Simulation summary

Experimentally, BiTlCs2F6 (Fm-3m) has a volume of 23.01 Å³/atom (diffraction). Calculations on BiTlCs2F6 (#164) with r2SCAN yield a volume of 27.2 Å³/atom.
With r2SCAN+D4, we obtain for TaAl2O5F (#12) a volume of 11.8 Å³/atom.
Calculations on ReCrLaO6 (#216) with r2SCAN yield a volume of 12.4 Å³/atom.
With r2SCAN, we obtain for KB2H7 (#45) a volume of 10.7 Å³/atom.